InP: InP with 1 Mg, 1 P and 1 Zn added, and 2 In removed, in charge state −1, structure 1898fd by our DFT code (PBEsol) => energy from the start 1.60 eV
crystal of AlN with magnesium doping of 10^16.5 per cm³, thermally annealed at 800 °C following 1150 °C growth at anion share 1 under hydrogen at 10^−1 bar by our DFT code (r2SCAN) (remark: hydrogen from H2 or its compound with the anion, whichever gives it the lower chemical potential; an upper limit) => log10 of the compensating charge per cm³ 12
Au1 Bi1 Lu1 [No. 216] by r2SCAN+rVV10 => density 12.34 g/cm³, energy above competing phases 217 meV/atom, cohesive energy 4.20 eV/atom, states at Fermi level 0.57 per eV per atom
Hg1 Sn1 Te4 Tl2 [No. 121] by r2SCAN+rVV10 => theoretical band gap 0.22 eV
Sr3Rh8B6 [Fmmm] by r²SCAN => density 8.05 g/cm³, energy above competing phases -2 meV/atom, cohesive energy 5.69 eV/atom, states at Fermi level 0.27 per eV per atom
SnS, doped with 10^18.8 cm⁻³ Na, grown at 375 °C with anion share 1 by VASP (PBEsol with hybrid band edges) (remark: an upper limit) => log10 of the compensating charge per cm³ 12
ordered Ba0.5Ca0.5TiO3 [No. 160] by r²SCAN => net moment 0.00 μB per atom
H2N–Si(O)–NH–Si–NH2 surface dimer (strain ε = +1%) by GGA-PBE => strain and crowding energy 0.42 eV per dimer, ionisation energy 3.62 eV
NbPtGe [Pnma] by r²SCAN => net moment 0.00 μB per atom
InP with 1×10¹⁵ cm⁻³ Cd at −0.6% strain by VASP (r2SCAN) => binding energy 43.7 meV, rms radius 2.36 nm
Ba3 Ge4 Ir4 [No. 217] by r2SCAN+rVV10 => volume 21.8 Å³ per atom
NpO3 [C2/m] by r²SCAN => net moment 0.00 μB per atom
Tl2BeSe2 [Ibam] by HSE06+D3 => theoretical band gap 1.31 eV
thallium ejected from its lattice site in GaSb under an applied strain of +2.2% by PBEsol Born-Oppenheimer dynamics => displacement threshold 5.52 eV
Re4 Si2 Y1 [No. 65], (010)-oriented surface by GGA-PBE => surface energy 1.68 J/m²
Ba2OTe [P4/nmm] by r²SCAN => volume 32.4 Å³ per atom [experiment: volume = 31.49 Å³/atom (200 K, diffraction)]
Pb3O2I2 [C2/m] by r2SCAN+rVV10 => energy of formation -1.05 eV per atom
TmRh3B2 [P6/mmm] by r²SCAN => volume 12.9 Å³ per atom
SmNiSb [P63/mmc], (10-12) surface by learned potential, on a structure that it relaxed and DFT didn't => adsorption energy of C by a learned potential, on a structure that it relaxed and DFT didn't 2.32 eV, adsorption energy of CH3 by a learned potential, on a structure that it relaxed and DFT didn't -0.07 eV, adsorption energy of C less that of CH3 by a learned potential, on a structure that it relaxed and DFT didn't 2.38 eV
I2 Mg3 Te2 [No. 115] by HSE => theoretical band gap 3.80 eV
Ba1 Br1 Cl1 [No. 129] by an estimate of Eu²⁺'s light (r2SCAN+U ΔSCF and a learned potential's force constants, scaled to measurement) => estimated energy of Eu²⁺'s 5d-4f emission 3.16 eV
Cu1 Ge2 Ni1 Th1 [No. 129], (001)-oriented surface by RPBE => adsorption energy of H by RPBE -0.51 eV, adsorption energy of CH3 by RPBE 0.27 eV, adsorption energy of H less that of CH3 by RPBE -0.79 eV
Ga4 Re1 [No. 229], spin polarisation off by r²SCAN => energy of formation -0.14 eV per atom
gallium-doped silicon with a dopant concentration of 10^19.4 cm⁻³, grown at 1200 °C under a hydrogen partial pressure of 10^−1.5 bar and subsequently annealed at 650 °C by VASP (PBEsol) => log10 of the holes per cm³ 19.40, acceptor level 0.0362 eV, log10 of the solubility per cm³ 20.35, supersaturation -0.336 eV
LiBaCuGe [P21/m], (100) surface by GGA-PBE => surface energy 0.45 J/m²
magnesite (MgCO3) by r²SCAN => density 3.02 g/cm³, energy above competing phases -150 meV/atom, cohesive energy 5.78 eV/atom [experiment: density = 3.01 g/cm³ (magnesite, from X-ray cell), cohesive energy = 2725 kJ/mol (standard enthalpy of atomisation)]
GaN grown in a hydrogen ambient (10^−2 bar, 750 °C, anion share 1) with Mg at a doping level of 10^15 cm⁻³ by VASP (PBEsol) (remark: hydrogen from H2 or its compound with the anion, whichever gives it the lower chemical potential) => acceptor level 0.218 eV
ZrMoRu2P2 [P21/m], (101) surface by PET-MAD, on structures that it relaxed and DFT didn't (remark: on (101), nearest to Ru) => barrier to splitting gaseous N2 by a learned potential, which relaxed the structures 1.35 eV, barrier to splitting adsorbed N2 by a learned potential, which relaxed the structures 2.42 eV, transition-state energy for splitting N2 by a learned potential, which relaxed the structures 1.35 eV
Ba1 Cu1 [No. 63] by r²SCAN => net moment 0.07 μB per atom
In2O3: In2O3 with 1 N, 2 O and 1 H added, structure 5bd81a by our DFT code (PBEsol) => energy from the start -0.13 eV
Zn-doped GaAs (10^18.5 cm⁻³) grown at 520 °C with an anion share of 1 by our DFT code (r2SCAN) (remark: in holes, at the solubility limit) => log10 of the doping limit per cm³ 19.70
Co1 O3 Y1 [No. 11] by r2SCAN+U => net moment 0.00 μB per atom